Calculated properties

PET-OMat-S (machine-learned potential) gives NaIrSe2 (P-3m1) a V/N of 21.2 Å^3/atom.

r2SCAN gives triclinic MoLuO4Cl (P-1, no. 2) (+2% biaxial strain in the (001) plane) (remark: without LO-TO splitting) a highest phonon wavenumber at q = 0 (without LO–TO splitting) of 954 cm^-1.

PBEsol gives tetragonal Cd4BeS5 (I-4, no. 82) (at 2 GPa) a lowest Γ-point phonon frequency excluding acoustic modes (imaginary reported as negative) of 60.55 cm^-1, a mean clamped-ion dielectric constant of 6.207, a direction-averaged n(0) of 2.491 and a birefringence Δn (ne − no) of 0.010.

PBEsol gives trigonal Ga2Zn2ScSr (P-3m1, no. 164) a ρ0λ within the basal plane of 15.19 10⁻¹⁶ Ω m², an out-of-plane (c-axis) ρλ product of 25.63 10⁻¹⁶ Ω m², a polycrystalline Poisson's ratio ν (Hill average) of 0.205, a polycrystalline longitudinal elastic wave velocity vl of 4.716 km/s, a polycrystalline transverse sound velocity of 2.873 km/s and an elastic-constant Debye temperature TD of 346.2 K.

DD-RSH-CAM predicts that wolframite-type gallium orthotantalate (P2/c, no. 13) (+1% uniaxial strain along [100], other dimensions held) has a calculated Eg of 6.39 eV. Experimentally, unstrained GaTaO4 (P2/c) has a band gap of 4.61 eV (powder, diffuse reflectance).

r²SCAN-L gives orthorhombic TiSi3C4 (Pmm2, no. 25) a V/N of 11.0 Å^3/atom.

r2SCAN gives trigonal Pd2ZrO6 (P-31m, no. 162) (-1% uniaxial strain along [1-100]) a mean ε_trans of 0.393 %.

r²SCAN+SOC predicts that SnHgS2 (P3m1) (remark: doubtful: it relaxed to a cell whose proportions differ from the given one's by over 8%) has a calculated Eg of 0.35 eV.

PBEsol gives MgCdSi2Sb4 (I-4) a ΔEf of 0.03 eV/atom.

r²SCAN+D3(BJ) predicts that Rb2RuO2Cl4 (I4/mmm) has a V/N of 24.9 Å^3/atom.

PBEsol gives tetragonal RuCaBa2Se6 (I4/m, no. 87) an elastic tensor component C13 of 24.72 GPa, an elastic tensor component C33 of 93.16 GPa, an elastic tensor component C44 of 8.20 GPa, a highest spin magnetic moment among all atomic sites of 0.102 Bohr magnetons, a polycrystalline Poisson's ratio ν (Hill average) of 0.382 and a polycrystalline longitudinal elastic wave velocity vl of 3.604 km/s.

r²SCAN0+SOC predicts that rhombohedral AlLuY2O6 (R-3, no. 148) (-1% biaxial strain in the (10-10) plane) has a calculated Eg of 6.95 eV.

MS-B86bl predicts that EuPd2Pt2Ag (Imm2) has a net magnetization of 1.12 Bohr magnetons per atom.

PBEsol predicts that tetragonal Na2FrAsS4 (I-42m, no. 121) (+2.25% biaxial strain in the (100) plane, other dimensions held) has a lowest Γ-point phonon frequency excluding acoustic modes (imaginary reported as negative) of 43.09 cm^-1, a mean clamped-ion dielectric constant of 3.871 and a direction-averaged n(0) of 1.968.

LDA gives monoclinic BiScS2 (C2/c, no. 15) a ΔEf of -1.41 eV/atom.

BLYP predicts that tetragonal magnesium indium telluride (P-42m, no. 111) (remark: doubtful) has a mean clamped-ion dielectric constant of 8.863 and a direction-averaged n(0) of 2.977.